Simulation summary

crystal	space group	system	functional	remark	theoretical lowest direct band-gap energy E_dir [eV]	experiment
(010)-oriented InSbTe₄ surface	C2/m	thickness t = 6.5 Å	DFT-LDA	doubtful: the gap is so narrow that the bands may be crossed or inverted	0.103	-
CdHfF6	Fm-3m	(001) surface, 4.2 Å film	HISS+SOC	-	7.515	-
(010)-oriented LiCaBi surface	Pnma	thickness t = 11.7 Å	mBEEF	-	0.682	-
(101)-oriented SrGaAlSe₄ surface	P4/nbm	thickness t = 7.2 Å	r²SCAN	-	2.447	-
YHBrI	P63mc	sheet, 4 layers	HISS	-	4.338	-
RhSnTe	P2₁/c	-	HISS+SOC	-	0.694	-
Sr₂PbSnO₆	P2₁/c	-	HISS	-	2.984	-
CaCdPH	P63mc	(11-20) surface, 4.2 Å film	r²SCAN+D3(BJ)-ATM	-	2.454	-
orthorhombic TlO4Cl	Pnma	(010) surface, 8.6 Å film	HISS	-	6.708	-
(010)-oriented ZnBi₂F₈ surface	C2/m	thickness t = 11.0 Å	HSE	doubtful: the cell may not be fully relaxed	5.744	-
(010)-oriented silicon surface	C2/m	7.7 Å film with H-terminated surfaces	HISS	-	3.233	bulk Si (phase not stated): smallest direct gap = 3.4 eV (4.2 K, at Γ point)
(100)-oriented Cs₂PtHgBr₆ surface	I4/mmm	thickness t = 7.8 Å	HSE12	-	3.134	-
(110)-oriented SrScCuSeTe₂ surface	Cmcm	thickness t = 7.9 Å	HSE	-	2.037	-
(010)-oriented Cd₄HgS₃Se₂ surface	R3m	thickness t = 6.3 Å	HSE	-	2.341	-
AuCoS₂	P6₃/mmc	-	HSEsol	-	2.225	-
(010)-oriented Sr₂Bi₂O₂S₃ surface	C2/m	thickness t = 4.0 Å	r²SCAN	-	3.064	-
(112̄0)-oriented zirconium(IV) nitride surface	R3̄m	thickness t = 8.5 Å	HSE	-	1.802	bulk Zr3N4 (cubic (c-Zr3N4), I-43d): band gap = 1.6 eV
(010)-oriented MgCu₂SiSe₃Te surface	Cm	thickness t = 16.3 Å	HSE	-	2.369	-
(110)-oriented BaGeAs₂ surface	I4̄2d	thickness t = 13.2 Å	HSE	-	1.647	-
(100)-oriented Mg₂Cd₃Se₂Te₃ surface	I4̄m2	thickness t = 6.7 Å	WC	-	1.766	-
BiSbSeTe₂	R3̄m	2D sheet, 2-layer stack	HSE06+D3(BJ)	-	0.856	-
RbTlAu₂I₄	I222	-	HSE	-	3.737	-
Ba₃GeO	Pnma	-	r²SCAN+rVV10	-	0.470	optical gap = 0.58 eV (at an unstated temperature, by diffuse reflectance, on a polycrystal)
RhPoBr	C2/m	-	r²SCAN+rVV10	-	0.785	-
(100)-oriented Mg₂CdS₂Se surface	Cmc2₁	thickness t = 12.3 Å	HSE	-	3.556	-
(110)-oriented PbClBr surface	Pnma	thickness t = 7.8 Å	GGA-PBEsol	-	3.248	-
Pb₄SSe₂Te	P4/mmm	-	HSE	-	0.493	-
SiGe	Pnnm	-	HSEsol	-	1.199	-
SrGe₂I₆	C2/m	2D sheet, 2-layer stack	HSE	-	3.135	-
GeHfO3	R3m	-	r²SCAN	-	4.083	-
(001)-oriented strontium peroxide surface	Immm	thickness t = 9.7 Å	HSE	-	3.682	-
Ge3SSeTe	Cm	(010) surface, 4.0 Å film	r²SCAN+rVV10	-	1.263	-